## ZrW2N3 [#155]
PBEsol results
average volume per atom: 10.6 A^3/atom

## W2NiAl3 [R-3m]
optB88-vdW results
average volume per atom: 14.0 A^3/atom

## CaZn5As4 [#164]
r2SCAN results
average volume per atom: 19.6 A^3/atom

## HfSb2 [#129]
PET-OMAD-S (machine-learned potential) results
average volume per atom: 23.5 A^3/atom
experiment: HfSb2 (Pnnm): volume = 24.00 Å³/atom (diffraction)